Benchmark for C15 NaPt2 (Fd-3m)

Lattice constant a
- calculated, PBE: 7.576 Å
- calculated, PBEsol: 7.476 Å
- calculated, r2SCAN: 7.508 Å
- experiment: 7.48 Å (C15 Cu2Mg type)
- experiment: 7.482 Å (diffraction)

Volume
- calculated, PET-MAD-S 1.6 (machine-learned potential): 17.55 Å³/atom
- calculated, r2SCAN+SOC: 17.59 Å³/atom
- calculated, LDA: 16.89 Å³/atom
- calculated, optB88-vdW: 18.14 Å³/atom
- calculated, rev-vdW-DF2: 17.82 Å³/atom
- calculated, vdW-DF-cx: 17.71 Å³/atom
- calculated, AM05: 17.38 Å³/atom
- calculated, PET-OMAD-S (machine-learned potential): 17.42 Å³/atom
- calculated, HSE06: 17.63 Å³/atom
- calculated, r2SCAN: 17.62 Å³/atom
- calculated, r2SCAN+rVV10: 17.41 Å³/atom
- calculated, PET-OMat-S (machine-learned potential): 18.15 Å³/atom
- calculated, PBEsol: 17.43 Å³/atom
- calculated, PBE: 18.14 Å³/atom
- experiment: 17.45 Å³/atom (diffraction)